Experiment gives CdS (P63mc) a band gap of 2.42 eV (bulk).
Task: estimate the DFT-PBEsol result for rock-salt CdS (remark: doubtful: the gap is so narrow that the bands may be crossed or inverted).
Answer: theoretical E$_g$ (direct) 1.771 eV

Experiment gives unstrained GaN (2H, P63mc) a band gap of 3.39 eV (direct).
Q: What does DFT (LDA) give for wurtzite GaN (under uniaxial strain of -3% in the [0001] direction, other dimensions fixed)?
A: The theoretical E$_g$ (direct) is 2.116 eV.

Task: estimate the DFT-HSE06 result for Sc2GaN3 in P-3m1.
Answer: theoretical E$_g$ (direct) 3.222 eV

Task: estimate the r2SCANh result for ScInN$_2$ in P-4m2 (+1.2% uniaxial strain parallel to [001]).
Answer: theoretical E$_g$ (direct) 2.970 eV

Q: What does DFT-PBEsol give for MgTe$_2$ in Pa-3 (at the lattice parameters of RuTe$_2$) (remark: doubtful: the gap is so narrow that the bands may be crossed or inverted)?
A: The theoretical E$_g$ (direct) is 0.221 eV.

Q: What does DFT-PBEsol give for hexagonal La$_2$O$_2$S?
A: The theoretical E$_g$ (direct) is 3.186 eV.

Experiment gives InN (P63mc) a band gap of 0.7 eV (approximate).
Q: What does HSE06+D3(BJ) give for wurtzite InN in P6$_3$mc?
A: The theoretical E$_g$ (direct) is 0.720 eV.

In experiments on unstrained ZnO (zinc blende, F-43m), the band gap is 3.27 eV.
Task: estimate the HSE06@PBE result for ZnO in F-43m (-2.4% uniaxial strain along [110]).
Answer: theoretical E$_g$ (direct) 2.421 eV

In experiments on unstrained SiC (3C, F-43m), the smallest direct gap is 6.0 eV (298 K).
Task: estimate the PBE0 result for 3C-SiC (shear strain of +3.6% between the [001] and [110] directions).
Answer: theoretical E$_g$ (direct) 6.217 eV

Task: estimate the DFT-PBEsol result for ScGaAl$_2$N$_4$ in P4mm (+2% uniaxial strain parallel to [001]).
Answer: theoretical E$_g$ (direct) 0.681 eV

In experiments on unstrained NaRhO2 (R-3m), the band gap is 1.8 eV (298 K, UV-vis diffuse reflectance).
Q: What does HSE06@PBE give for O3-NaRhO$_2$ ((0001) plane strained biaxially by -4.5%)?
A: The theoretical E$_g$ (direct) is 3.310 eV.

When unstrained MgSe (zincblende, F-43m) is measured, the band gap is 4.0 eV.
Q: What does GW (G0W0@PBEsol) give for rock-salt MgSe in Fm-3m (-1.5% uniaxial strain parallel to [110])?
A: The theoretical E$_g$ (direct) is 3.805 eV.

Task: estimate the B3PW91 result for Sn$_2$GeSi in P-4m2.
Answer: theoretical E$_g$ (direct) 1.003 eV

Measurements on ZnSe (F-43m) find a band gap of 2.7 eV (p-type).
Task: estimate the rSCAN result for zinc-blende ZnSe (under uniaxial strain of +2% in the [001] direction, other dimensions fixed).
Answer: theoretical E$_g$ (direct) 1.757 eV

Task: estimate the DFT-r2SCAN result for tetragonal TlInTe$_2$.
Answer: theoretical E$_g$ (direct) 1.073 eV

Task: estimate the HSE06@PBE result for In$_2$AlSb$_3$ in I-4m2.
Answer: theoretical E$_g$ (direct) 0.872 eV